First-principles data

Task: estimate the HSE06 result for 15R-ZnS.
Answer: calculated least direct gap 3.48 eV
As measured, ZnS (sphalerite, F-43m) has a band gap of 3.6 eV (at Γ).

Q: What does HSE06 give for orthorhombic PbHfO<sub>3</sub> (space group Pbam, #55)?
A: The calculated least direct gap is 3.91 eV, the density is 10.18 g/cm³ and the energy above competing phases is 33 meV/atom.
When it is measured, the band gap is 3.4 eV (perovskite, optical measurement).

Q: What does HSE06 give for Ag<sub>2</sub>ZnIn<sub>2</sub>S<sub>5</sub> (space group Cm, #8)?
A: The calculated least direct gap is 1.26 eV, the calculated band gap with spin-orbit coupling is 1.26 eV, the density is 4.70 g/cm³ and the energy above competing phases is 21 meV/atom.

Task: estimate the r2SCANh result for Ag<sub>3</sub>CuS<sub>2</sub> (space group I4<sub>1</sub>/a, #88).
Answer: calculated least direct gap 1.93 eV, calculated band gap with spin-orbit coupling 1.91 eV, density 6.47 g/cm³ and energy above competing phases 5 meV/atom
Measurements on Ag3CuS2 (jalpaite, I41/amd) find a band gap of 1.05 eV (298 K, direct) and a density of 6.93 g/cm³.

Task: estimate the HSE06 result for La<sub>2</sub>SnO<sub>5</sub> (space group Pnma, #62).
Answer: calculated least direct gap 4.43 eV

Task: estimate the HSE06 result for MnOCl (space group P21/m).
Answer: calculated least direct gap 2.37 eV

Task: estimate the r2SCAN+U result for W<sub>2</sub>O<sub>2</sub>(PO<sub>4</sub>)(P<sub>2</sub>O<sub>7</sub>) (space group P2<sub>1</sub>/c, #14).
Answer: calculated least direct gap 1.42 eV and calculated band gap with spin-orbit coupling 1.19 eV

Task: estimate the HSE06+D3 result for Ag<sub>2</sub>SnSe<sub>2</sub>S (space group Cmc2<sub>1</sub>, #36).
Answer: calculated least direct gap 0.98 eV, calculated band gap with spin-orbit coupling 0.89 eV, density 5.71 g/cm³ and energy above competing phases 49 meV/atom